Computed values

## LuMoN2 (R-3m), lattice fixed to that of ScMoN2
DFT (r2SCAN) results
average nearest-neighbor distance: 2.172 Å
mean Lu-site bond distance (CN = 6): 2.233 Å

## CuSc3Se7Sn (P63)
DFT (r2SCAN) results
ΔEf: -1.24 eV/atom

## Ir5Sb5Ta4 (I-4)
DFT (PBEsol) results
average volume per atom: 20.7 A^3/atom

## AgPdTi2 (Fm-3m)
DFT (PBEsol) results
remark: doubtful: the cell is unstable against strain in DFT
C11: 128.6 GPa
C12: 151.7 GPa
C44: 37.68 GPa

## Cr12La (I4/mmm)
DFT (r2SCAN) results
remark: doubtful: a missing or small moment may come from starting with too little spin, or none
ΔEf: 0.56 eV/atom

## Cu6NiPt3Sc6 (P-6)
DFT (r2SCAN) results
density of electronic states g(E) within roughly 0.4 eV on either side of the Fermi level: 0.650 states/eV per atom

## CsCl-type lanthanum antimonide
RPA@r2SCAN results
ΔEf: -1.04 eV/atom
measured: LaSb (Fm-3m): formation enthalpy -261.1 kJ/mol (300 K, direct-reaction isoperibol calorimetry)

## AlNi6Zr (P4/mmm), lattice fixed to that of ZrCoNi6
DFT (r2SCAN) results
C33: 276.4 GPa
C44: 126.5 GPa
polycrystalline Poisson's ratio ν (Hill average): 0.315
polycrystalline longitudinal sound velocity: 6.160 km/s
aggregate shear-wave velocity VS: 3.202 km/s
θD^el: 468.8 K

## Ba2BiSb3Se8 (Cm)
rSCAN results
remark: doubtful: it includes the strain energy of another functional's geometry
ΔEf: -0.86 eV/atom

## NiPd3 (Cmmm)
DFT (LDA) results
density of electronic states g(E) within roughly 0.2 eV on either side of the Fermi level: 1.763 states/eV per atom
⟨vF⟩: 2.525 10⁵ m/s
spin polarization P close to the Fermi level: -53.07 %
largest atomic spin magnetic moment: 0.905 μ_B

## Cr6Ga6Mn (Immm)
WC results
remark: doubtful: it includes the strain energy of another functional's geometry
ΔEf: 0.08 eV/atom

## orthorhombic mercuric oxide
DSH results
calculated Eg^dir: 3.705 eV

## ScNiO3 (Pnma)
DFT (PBEsol) results
largest atomic spin magnetic moment: 0.696 μ_B

## Cl10KLiSn4 (I422), 1.5 GPa
DFT (PBEsol) results
directionally averaged hole effective mass (harmonic mean): 1.028 mₑ

## trifluorosilane (SiHF3) (P63), 8 GPa
HSE06+D3 results
remark: doubtful
directionally averaged hole effective mass (harmonic mean): 6.179 mₑ

## As2CrSe6 (R3), ε_biax = +0.8% in the (0001) plane
rev-vdW-DF2 results
net spin moment: 0.22 μB/atom